Computed values

compound; symmetry; case; method; remark; bulk modulus B [GPa]; measured
wurtzite gallium nitride; P63mc, hexagonal; -; GFN1-xTB (tight binding); -; 98; bulk modulus 207 GPa (wurtzite, single crystal, X-ray diffraction)
Al; Fm-3m; -; r2SCAN; -; 93; bulk modulus 75 GPa (pure, soft)
pyrite-type tin dioxide; Pa-3, cubic; -; rigid-ion Morse (force field); -; 230; bulk modulus 246 GPa (powder, multi-anvil X-ray diffraction)
TiTaRu2; P4/mmm, tetragonal; -; PBE; -; 231; -
rock-salt NbC; Fm-3m; on the lattice of NbN; MACE-MPA-0 (machine-learned potential); -; 391; unstrained NbC (NaCl type, Fm-3m): bulk modulus 311 GPa
TaHf5CN5; P3m1, trigonal; -; PET-OMAD-S (machine-learned potential); -; 261; -
Na3BiO4; I-42m, tetragonal; -; LDA; -; 51; -
Si4CSn3; Pm, monoclinic; -; MACE-MPA-0 (machine-learned potential); -; 73; -
InAl2Sb3; P3m1, trigonal; -; PET-MAD-S 1.6 (machine-learned potential); -; 48; -
PbGe; F-43m, cubic; -; PBE; -; 36; -
AuSbSn2; P-3m1, trigonal; -; PBE; -; 56; -
iron; Fm-3m, cubic; -; PBE; doubtful; 287; Fe (Im-3m): bulk modulus 173 GPa (single crystal, from single-crystal elastic constants)
In3Ga4P7; R3m; -; PET-OMat-S (machine-learned potential); -; 66; -
TiVGe2; Pmm2, orthorhombic; -; PBE; -; 135; -
aluminum nitride; F-43m, cubic; -; PBE+D3(BJ); -; 195; AlN (P63mc): bulk modulus 205 GPa
ScGaAl2N4; Pm, monoclinic; -; MACE-MPA-0 (machine-learned potential); -; 158; -
MgZn4Se3Te2; R3m, rhombohedral; -; SevenNet-l3i5 (machine-learned potential); -; 48; -
Sr3Si2Sb4; C2/c, monoclinic; -; SevenNet-l3i5 (machine-learned potential); -; 30; -
HfZrTiN3; P3m1; -; SevenNet-0 (machine-learned potential); -; 270; -
AgCuAl2; Cm, monoclinic; -; SevenNet-0 (machine-learned potential); -; 110; -
Fe5Co2; C2/m, monoclinic; -; MACE-MPA-0 (machine-learned potential); -; 210; -
face-centered cubic platinum; -; -; MS2; -; 293; bulk modulus 276 GPa (fcc)
BC8 silicon; -; -; SCC-DFTB (tight binding); -; 101; bulk modulus 117 GPa (Si-III (bc8), pressure derivative fixed at 5, compression)
CoNi4Pd5; P-6m2, hexagonal; -; PET-OMat-S (machine-learned potential); -; 177; -
KLaSn2O6; P4/mmm, tetragonal; -; SevenNet-l3i5 (machine-learned potential); -; 147; -
barium metasilicate; Amm2, orthorhombic; -; MACE-MPA-0 (machine-learned potential); -; 82; -
2H-molybdenum diselenide; -; at 1 GPa; GFN1-xTB (tight binding); doubtful: it relaxed to a cell whose proportions differ from the given one's by over 8%; 50; MoSe2 (P63/mmc) at ambient pressure: bulk modulus 45.7 GPa
Sc3GaH12; R-3m, rhombohedral; -; r2SCAN; -; 28; -
PtCoAl4; P4/mmm, tetragonal; -; MACE-MPA-0 (machine-learned potential); -; 139; -
rocksalt titanium nitride; Fm-3m, cubic; -; PBE; -; 279; bulk modulus 318 GPa (rock-salt)
YInN2; P4/mmm, tetragonal; -; PBEsol; -; 167; -
GeHf5N8; Pm; -; PBE; -; 121; -